Computed values

FeB [Pnma], spins ferromagnetic; r²SCAN; density of states within about 0.2 eV of the Fermi level 0.603 states/eV per atom; spin polarisation near the Fermi level -32.16 %; largest spin moment on one atom 1.901 μB [lab value: FeB (Pnma): ordered moment = 1.1 μB (for Fe, 4 K, magnetisation)]